First-principles data

1. Al2CO (P3m1), on the lattice of Ga2CO: DFT-r2SCAN ⟨d_NN⟩ 1.955 angstrom, mean Al-site bond distance (CN = 4) 2.005 angstrom
2. NaCoF4 (Cmmm), -1% biaxial strain in the (001) plane: DFT-PBE maximum spin magnetic moment on a single atom 3.195 μ_B
3. monoclinic S2Se2SnZr (P2/m): PBE+D3(BJ) a-axis length 5.895 angstrom, lattice parameter b 3.697 angstrom, unit cell dimension c 6.483 angstrom, mass density 5.080 g/cm^3, ⟨d_NN⟩ 2.619 angstrom, ∠(a, c) of the conventional cell 91.85 degrees
4. hexagonal CdSe: DFT-PBEsol volume 28.2 Å³ per atom [expt.: volume = 28.05 Å³/atom (diffraction)]